Sn5Te in C2/m, #12 by HSE06 → calculated energy gap 0.00 eV
In2Mg in Cmmm, #65 by HSE06 (remark: doubtful: it includes the strain energy of another functional's geometry) → enthalpy of formation -0.03 eV per atom
AgSrO2 in P4/mmm, #123 by PBEsol → density of states within about 0.2 eV of the Fermi energy 0.155 states/eV per atom, mean Fermi velocity ⟨v_F⟩ 8.230 10⁵ m/s, Hill shear modulus 52.80 GPa, Young's modulus (Voigt–Reuss–Hill average) 135.9 GPa, elastic modulus C11 282.2 GPa, elastic modulus C12 116.4 GPa
AgGaTe2 in I-42d by PET-OMAD-S (machine-learned potential) → elastic modulus C44 23.33 GPa, highest phonon frequency at q = 0 for the cell used in the calculation 198.7 cm⁻¹, isotropic Poisson ratio (VRH) 0.332, longitudinal sound speed in the polycrystalline material 3.397 km s⁻¹, aggregate shear-wave velocity V_S 1.702 km s⁻¹, Debye temperature (elastic) 182.9 K [measured: longitudinal speed of sound = 2.99 km/s, Debye temperature = 212 K (chalcopyrite)]
Y2LiC3O9F in P-6m2, #187 by PBEsol → elastic modulus C33 211.1 GPa, elastic modulus C44 24.23 GPa, highest phonon frequency at q = 0 for the cell used in the calculation 1513 cm⁻¹, isotropic Poisson ratio (VRH) 0.325, longitudinal sound speed in the polycrystalline material 6.749 km s⁻¹, aggregate shear-wave velocity V_S 3.433 km s⁻¹
CdInSbS in R3m by M08-SO → calculated energy gap 1.05 eV
Ga3Ru2Ca in P6/mmm, #191 by PBEsol → lowest optical-branch frequency at the BZ center (negative for an imaginary mode) 90.40 cm⁻¹, phonon-limited in-plane resistivity ρ_ab at 300 K 89.50 μΩ-cm, c-axis ρ_e-ph at 300 K 23.32 μΩ-cm, electron-phonon interaction constant lambda 0.433, electron mean free path at 300 K 4.713 nm
GeSi2 in P-3m1, #164, pressurized to 2 GPa by r2SCAN → volume 20.4 Å^3/atom
MoTi5C3N3 in P3m1, #156 by HSE06 → density of states within about 0.4 eV of the Fermi energy 0.262 states/eV per atom
LiNbO2 in P63/mmc by MN12-SX → calculated E_g (direct) 2.535 eV
Ba2Sb2O7 in Imma, #74 by TM → calculated E_g (direct) 1.837 eV
KCaI2Br in P1, +1% biaxial strain in the (001) plane by r2SCAN → a-axis length 7.961 Å, b lattice parameter 8.082 Å, length of lattice vector c 8.808 Å, crystal density 3.214 g/cc, average nearest-neighbor distance 3.080 Å, shortest Ca–X distance (X in the first shell) 2.923 Å
SnLiAs in R-3m, #166 by SOGGA → Hill shear modulus 28.95 GPa, Young's modulus (Voigt–Reuss–Hill average) 71.97 GPa, elastic modulus C11 90.35 GPa, elastic modulus C12 34.94 GPa, elastic modulus C13 27.77 GPa, elastic modulus C33 65.42 GPa
F (elemental fluorine) in P63/m, #176, pressurized to 2 GPa by HSE06+D3 (remark: doubtful: the pseudopotential, basis or grid may have caused an error) → volume 14.2 Å^3/atom
Bi2S2Te in C2/m, #12, ε_[100] = -0.75%, uniaxial by rVV10 (remark: doubtful: it relaxed to a cell whose proportions differ from the given one's by over 8%) → E_strained − E_unstrained 0.271 meV per atom, uniaxial stress (+ tensile, − compressive) -0.394 GPa
Ca4N2ClI in P-6m2 by HSE06 → calculated energy gap 3.46 eV
ThSrCl6 in R-3, #148, +1.5% shear, axes [11-20] and [0001] by r2SCAN → calculated energy gap 5.19 eV
GaCu4Sc in Cmmm, #65 by LDA → density of states within about 0.2 eV of the Fermi energy 0.509 states/eV per atom
TiMoN in Pmn21 by r2SCAN+SOC → enthalpy of formation -0.99 eV per atom
inverse perovskite Sr3NSb, under biaxial strain of -2% in the (001) plane by AM05 → E_strained − E_unstrained 8.818 meV per atom, direction-averaged in-plane stress σ_ip (positive for tension) -2.588 GPa
TiB (titanium monoboride) in Cmcm, #63 by r2SCAN → a-axis length 3.280 Å, b lattice parameter 8.467 Å, length of lattice vector c 3.048 Å, crystal density 4.604 g/cc, average nearest-neighbor distance 2.085 Å, mean nearest-neighbour (NN) distance of boron for a coordination number of 2 1.819 Å [measured: TiB (Pnma): density = 4.5 g/cm³]
Mg2Pb2STe2Se in Amm2, #38 by r2SCAN → volume 29.5 Å^3/atom
NaKS in P4/nmm, #129 by r2SCAN (remark: without LO-TO splitting) → top zone-centre optical mode 211 cm⁻¹
GaAuSe2 in P-4m2, #115 by BEEF-vdW → enthalpy of formation -0.29 eV per atom
V2CP2 in C2/m, #12 by BEEF-vdW → density of states within about 0.4 eV of the Fermi energy 0.458 states/eV per atom
Sn5Si2C in Cmm2, #35 by HSEsol → volume 24.6 Å^3/atom
CaBa3SbTe2Cl in Immm, #71 by r2SCAN+D4 → harmonic mean of the directional hole effective masses 0.405 m_e
tetragonal thallium indium telluride, pressurized to 4.5 GPa by r2SCAN → lowest optical-branch frequency at the BZ center (negative for an imaginary mode) 33.82 cm⁻¹, direction-averaged lattice contribution to the thermal conductivity at 300 K 1.215 W m-1 K-1, lattice thermal conductivity perpendicular to the c axis at 300 K 0.907 W m-1 K-1, c-axis lattice thermal conductivity at 300 K 1.829 W m-1 K-1, average lattice thermal conductivity of the isotopically pure crystal at 300 K 1.221 W m-1 K-1 [measured: TlInTe2 (I4/mcm) at ambient pressure: thermal conductivity = 0.5 W/(m K) (295 K); TlInTe2 (TlSe type, I4/mcm) at ambient pressure: thermal conductivity = 0.5 W/(m K)]
TiCu4Te4 in I-42m, #121 by r2SCAN (remark: without LO-TO splitting) → top zone-centre optical mode 281 cm⁻¹
V2HfSrO8 in P-3m1, #164 by r2SCAN+D3(BJ) → volume 15.4 Å^3/atom
GePb10C in P3m1, #156 by BEEF-vdW → enthalpy of formation 0.58 eV per atom
Ni3PtGe2 in P4mm, #99 by r2SCAN → volume 12.9 Å^3/atom